* tetragonal Ru₂Al₃ (I4/mmm, No. 139), ε_biax = -1% in the (001) plane: OFR2 atomic volume 13 Å3/atom
* C2H6Hg2O6Te2 (C2/c), at 6 GPa: rVV10 atomic volume 11 Å3/atom
* orthorhombic TaW₃Se₈ (Imm2, No. 44): GFN1-xTB (tight binding) atomic volume 19 Å3/atom
* TaNbRu2Co4 (Pmm2): MACE-MPA-0 (machine-learned potential) atomic volume 13 Å3/atom
* Sc2In2GaN5 (R-3m): AM05 atomic volume 11 Å3/atom
* VSnPtSe6 (Cm), spins alternating (001) planes: rVV10 atomic volume 23 Å3/atom
* rhombohedral HfZr₃Zn₂Al₆ (R3m, No. 160): r2SCAN atomic volume 17 Å3/atom
* tetragonal Mg₇MnO₈ (P4/mmm, No. 123): rigid-ion Morse (force field) atomic volume 10 Å3/atom
* rhombohedral TiMoSi₆C₈ (R3m, No. 160), at 5 GPa: PBEsol atomic volume 11 Å3/atom
* orthorhombic LuNiAl₂ (Cmcm, No. 63): r2SCAN atomic volume 17 Å3/atom
* tetragonal In₂AlSe₄ (I4̄, No. 82), ε_biax = -1.5% in the (001) plane: PET-OMat-S (machine-learned potential) atomic volume 30 Å3/atom
* TiCu2Zn (P4/mmm): r2SCAN atomic volume 13 Å3/atom
* cubic Cu₇Cd (Fm3̄m, No. 225): PET-MAD-S 1.6 (machine-learned potential) atomic volume 13 Å3/atom
* triclinic C₄Cl₄S₃ (P1̄, No. 2), at 2 GPa: HSE06+D3 atomic volume 19 Å3/atom [experiment: C4Cl4S3 (P-1) at ambient pressure: volume = 21.18 Å³/atom (180 K, diffraction)]
* rhombohedral Mg₃HgZnTe₅ (R3m, No. 160): PBEsol atomic volume 33 Å3/atom
* tetragonal CO₂ (P4₂/mnm, No. 136): CHGNet 0.3.0+D3(BJ) (machine-learned potential) atomic volume 16 Å3/atom [experiment: CO2 (Pa-3): volume = 14.82 Å³/atom (150 K, diffraction)]
* monoclinic In₂S₃ (Cc, No. 9), -1.5% uniaxial deformation along [010]: PBEsol atomic volume 25 Å3/atom [experiment: unstrained In2S3 (R-3c): volume = 21.83 Å³/atom (diffraction)]
* tetragonal Ru₅Mo₃ (P4/mmm, No. 123): MS-B86bl atomic volume 15 Å3/atom
* hexagonal Fe₆CoNi (P6̄m2, No. 187): r2SCAN atomic volume 12 Å3/atom
* triclinic C₆H₈O₄ (P1, No. 1), ε_biax = +3.6% in the (010) plane: PET-OMAD-S+D3(BJ) (machine-learned potential) atomic volume 9 Å3/atom [experiment: unstrained C6H8O4 (P1): volume = 9.21 Å³/atom (293 K, diffraction)]
* orthorhombic La₄Ir₃Zn (Pmm2, No. 25), +4.5% uniaxial deformation along [100]: r2SCAN atomic volume 25 Å3/atom
* monoclinic PS₃F (Pc, No. 7): rev-vdW-DF2 atomic volume 23 Å3/atom
* BaAuCu2 (R-3m): HISS atomic volume 24 Å3/atom
* orthorhombic CsRbCaH₄ (Cmcm, No. 63): SCAN+rVV10 atomic volume 22 Å3/atom
* tetragonal ZnIn₂GeN₄ (I4̄2m, No. 121): LDA atomic volume 13 Å3/atom
* monoclinic C₃FN (P2₁/m, No. 11), at 3 GPa: HSE06+D3 atomic volume 13 Å3/atom
* monoclinic TeAsI (P2₁/m, No. 11), ε_biax = +2.4% in the (100) plane: HSE06+D3 atomic volume 34 Å3/atom
* tetragonal YCuZnGa₂ (I4mm, No. 107): PET-OMat-S (machine-learned potential) atomic volume 18 Å3/atom
* cubic BaMoS₃ (Pm3̄m, No. 221): PBEsol atomic volume 21 Å3/atom
* trigonal VWS₂Se₂ (P3̄m1, No. 164): r2SCAN+D3(BJ) atomic volume 19 Å3/atom
* C5H3Cl2N (Fmm2): BEEF-vdW atomic volume 15 Å3/atom
* tetragonal Sr₂Cu₂HgO₂Se₂ (I4/mmm, No. 139): PBEsol atomic volume 18 Å3/atom